DFT results

DFT-r2SCAN gives Zn2Sr [P42/mmc, #131] a theoretical band gap of 0.00 eV.
DFT-PBE gives HfBeO3 [R-3c, #167] a density of 7.32 g/cm³, an energy above competing phases of 116 meV/atom and a cohesive energy of 6.96 eV/atom.
DFT-r2SCAN predicts that PdAg2Cl6 [P-31m, #162] (gap: own, wavelength: 1100, thickness: 500) has a birefringence at 1100 nm of 1.098.
r2SCAN+rVV10 predicts that Y4As2Te3 [R-3m, #166] has a density of 5.45 g/cm³, an energy above competing phases of 108 meV/atom and a cohesive energy of 5.09 eV/atom.
DFT-r2SCAN gives NiW4Si3 [I4/mcm, #140] a magnetic moment of 0.00 μB per atom.
DFT-r2SCAN predicts that Al2YbSi2 [P-3m1, #164] has a bulk modulus of 70 GPa.
DFT-r2SCAN predicts that AlGe2TaO6 [R3, #146] has a theoretical least direct gap of 3.06 eV.
DFT-PBE predicts that Ir2Mn6N [P4/mmm, #123] has a largest atomic moment of 2.35 μB, a magnetisation of 0.00 T and a size of the spin polarisation at Fermi level of 0.0 %.
DFT-HSE06 gives Cs2InAsBr6 [Fm-3m] a theoretical band gap of 0.00 eV.
DFT-r2SCAN predicts that LaB3O6 [P63] has a bulk modulus of 144 GPa.
DFT-r2SCAN gives AlZr6Si [Pm-3, #200] a volume of 20.7 Å³ per atom.
DFT-PBEsol predicts that LuNaO2 [R-3m, #166] has a density of 7.35 g/cm³.
r2SCAN+rVV10 gives CuRbTe4 [P212121, #19] an energy given off on taking up O2 of 3.73 eV per molecule and a mass that the first step takes up as O2 of 6.1 %.
DFT-r2SCAN predicts that NbTa2N3 [P-62m, #189] has a density of 12.73 g/cm³, an energy above competing phases of 12 meV/atom, a cohesive energy of 7.46 eV/atom and a states at Fermi level of 0.03 per eV per atom.
DFT-r2SCAN predicts that Cs2CaO4 [I41/amd, #141] has a magnetic moment of 0.00 μB per atom.
r2SCANh gives GaZn2CuTe4 [I-42m, #121] a formation energy of -0.51 eV per atom.
DFT-HSE06 predicts that CdLi2I4 [R3m, #160] has a theoretical least direct gap of 2.55 eV.
HSEsol gives RhAuRb2Br6 [Fm-3m, #225] a magnetic moment of 0.00 μB per atom.
r2SCAN+U predicts that CrLi2O3 [Cmcm, #63] has a theoretical band gap of 2.02 eV.
r2SCAN+rVV10 predicts that CdMnTe2 [I-42d] has a largest atomic moment of 4.33 μB, a magnetisation of 0.00 T and a lead of parallel spins over the best other order of -63 meV per magnetic atom.
r2SCAN+U predicts that paraelectric hexagonal MnYO3 has a density of 5.10 g/cm³ and an energy above competing phases of 15 meV/atom. Experimentally, MnYO3 (hexagonal, P63cm) has a density of 5.14 g/cm³ (single crystal).
DFT-HSE06 predicts that HgNaKTe2 [I-4m2, #119] has a theoretical least direct gap of 0.90 eV.
DFT-r2SCAN predicts that V2LaOF5 [Fdd2, #43] has a theoretical band gap of 1.82 eV.
DFT-HSE06 predicts that AuSbCl7 [C2, #5] has a theoretical least direct gap of 2.28 eV.
r2SCAN+U gives FeCdF4 [I41/amd, #141] a theoretical least direct gap of 1.60 eV.
DFT-PBE gives NdTeCl [P4/nmm, #129] a density of 6.15 g/cm³ and an energy above competing phases of 9 meV/atom.
r2SCAN+U predicts that MnI2 [I-42d, #122] has a theoretical band gap of 3.60 eV. In experiments on MnI2 (P-3m1), the band gap is 4.4 eV (film, 1 layer, scanning tunnelling microscopy and spectroscopy).
r2SCAN+U predicts that NbMnNa3O5 [P-1, #2] has a density of 4.22 g/cm³ and an energy above competing phases of 28 meV/atom.
r2SCAN+rVV10 predicts that Ni2Te [P4/nmm, #129] has a formation energy of -0.04 eV per atom.
vdW-DF-cx gives SnAu2SrS4 [I222, #23] a density of 6.17 g/cm³ and an energy above competing phases of 68 meV/atom.
DFT-PBE predicts that RhTi8 [R-3, #148] has a density of 5.38 g/cm³, an energy above competing phases of 27 meV/atom, a cohesive energy of 5.51 eV/atom and a states at Fermi level of 1.67 per eV per atom.
DFT-r2SCAN predicts that MnNiSe2 [R-3m, #166] has a magnetic moment of 0.75 μB per atom.